Formula  Space group  System  Method  Remark  Result  measured
MgCdS2  R-3m  Ga dopant on a Cd site, sublattice concentration 1/7  DFT (LDA)  doubtful: it includes the strain energy of another functional's geometry  substitution energy 0.46 eV  -
MgZnO2  P-6m2  -  PBE0  -  calculated widest gap in the density of states around E_F 3.604 eV; calculated ε(lowest unoccupied) − ε(highest occupied) 3.604 eV  Mg0.5Zn0.5O (alloy): band gap 4.5 eV (film, metastable solid solution)
Ag2ClI  P4mm  -  GFN1-xTB (tight binding)  -  V/N 25.9 Å3/atom  -
Sb4Se3S3  Cm  -  PBEsol+D3  -  formation energy -0.34 eV atom⁻¹  -
InAuSb2  P3m1  Hg dopant on an Au site, sublattice concentration 1/9  DFT (r2SCAN)  -  a 4.369 angstrom; c 7.753 angstrom; ⟨d_NN⟩ (dopant site, 4-fold coordination) 2.872 angstrom; change in average atomic volume 1.072 %  -
ScGaN2  P4/mmm  -  WC  -  enthalpy of mixing ΔH_mix from the Fm-3m end members ScN and GaN 86.27 meV per atom  -
ZrNbO4  P-4m2  Ta substituting for Zr, 1 in 4  DFT-PBEsol  -  density of states N(E) averaged over approximately E_F ± 0.4 eV 0.647 states/eV per atom  -
LiCuCl2  P3m1  (11-20) surface, 5.8 Å film  DFT-PBE  -  VBM depth below vacuum 5.32 eV  -
Na6CuAgO4  R-3  -  PBE0  -  calculated band gap 3.87 eV  -
La4MgOS6  P6_3mc  neutral vacancy on the S sublattice (3-fold site), supercell size: 24 atoms  DFT (r2SCAN)  -  calculated widest gap in the density of states around E_F 1.976 eV; calculated ε(lowest unoccupied) − ε(highest occupied) 0.569 eV  -
wurtzite AlP  -  (11-20) facet, thickness t = 9.7 Å  WC  -  calculated band gap 1.83 eV  bulk AlP (F-43m): band gap 2.45 eV (300 K, indirect absorption edge)
CaF2  -  (111) film, about 9 Å thick, with Cl for the outermost F  DFT (LDA)  -  VBM depth below vacuum 9.05 eV  -